GdPt2 (Fd-3m): theory against experiment

Lattice constant a
- calculated, HSE06 hybrid DFT: 7.674 Å
- calculated, r2SCAN meta-GGA: 7.676 Å
- calculated, rVV10: 7.797 Å
- calculated, PBE0: 7.678 Å
- calculated, r²SCANh: 7.664 Å
- calculated, r²SCAN+D4: 7.654 Å
- calculated, LAK: 7.781 Å
- calculated, AM05: 7.607 Å
- calculated, optB88-vdW: 7.726 Å
- calculated, DFT (PBEsol): 7.613 Å
- calculated, vdW-DF3-opt2: 7.674 Å
- calculated, DFT-LDA: 7.559 Å
- calculated, BEEF-vdW: 7.781 Å
- calculated, DFT (PBE): 7.726 Å
- measured: 7.635 Å (MgCu2 type, X-ray diffraction)
- measured: 7.577 Å (C15 Cu2Mg type)

Net moment
- calculated, r²SCAN+D4: 2.38 μB/atom
- calculated, DFT (PBE): 0 μB/atom
- calculated, r2SCAN meta-GGA: 2.38 μB/atom
- calculated, AM05: 2.337 μB/atom
- calculated, DFT-LDA: 0 μB/atom
- calculated, LAK: 2.407 μB/atom
- calculated, r²SCAN+rVV10: 2.38 μB/atom
- calculated, DFT (PBEsol): 0 μB/atom
- calculated, r²SCANh: 2.383 μB/atom
- calculated, r²SCAN+D3: 2.377 μB/atom
- calculated, WC: 0 μB/atom
- calculated, r²SCAN0: 2.383 μB/atom
- measured: 2.26 μB (saturation moment per atom)
- measured: 2.33 μB/atom (roughly, by magnetic measurements)

Volume
- calculated, HSEsol: 18.35 Å³/atom
- calculated, DFT (PBE): 19.21 Å³/atom
- calculated, PBE0: 18.86 Å³/atom
- calculated, PBE+D3: 18.54 Å³/atom
- calculated, DFT (PBEsol): 18.38 Å³/atom
- calculated, optB88-vdW: 19.21 Å³/atom
- calculated, r²SCAN0: 18.65 Å³/atom
- calculated, revPBE: 19.52 Å³/atom
- calculated, DFT-LDA: 17.99 Å³/atom
- calculated, vdW-DF2: 21.1 Å³/atom
- calculated, MACE-MPA-0 (a learned potential that was trained on PBE), at its own relaxed structure and not DFT's: 19.19 Å³/atom
- calculated, HSE06 hybrid DFT: 18.83 Å³/atom
- calculated, BEEF-vdW: 19.63 Å³/atom
- calculated, r2SCAN meta-GGA: 18.85 Å³/atom
- measured: 18.54 Å³/atom (diffraction)

Formation energy
- calculated, BEEF-vdW: -1.067 eV/atom
- calculated, vdW-DF-cx: -1.108 eV/atom
- calculated, RPA, on the r²SCAN structure: -1.1 eV/atom
- calculated, r2SCAN meta-GGA: -1.144 eV/atom
- calculated, HSE06 hybrid DFT: -1.164 eV/atom
- calculated, revPBE+D3: -1.088 eV/atom
- calculated, DFT (PBEsol): -1.108 eV/atom
- calculated, DFT-LDA: -1.126 eV/atom
- calculated, revPBE: -1.083 eV/atom
- calculated, PBE+D3: -1.101 eV/atom
- calculated, DFT (PBE): -1.093 eV/atom
- calculated, optB86b-vdW: -1.112 eV/atom
- calculated, rVV10: -1.083 eV/atom
- calculated, r²SCAN+rVV10: -1.142 eV/atom
- measured: -299.9 kJ/mol, or -1.036 eV/atom (formation enthalpy, powder, direct synthesis calorimetry)